Computed values

revPBE run on KAl3(SO4)2(OH)6 (R-3m) finished: bulk modulus = 37 GPa
r2SCAN+rVV10 run on monoclinic FePb4Sb6S14 (P2_1/c) finished: calculated minimum direct energy gap = 0.86 eV
PBEsol run on empressite (AgTe) finished: V/N = 25.1 Å³/atom [experiment: volume = 25.74 Å³/atom (diffraction)]
LAK run on monoclinic TeCl4 (C2/c) finished: formation energy per atom = -0.82 eV per atom [experiment: formation enthalpy = -323 kJ/mol (298 K)]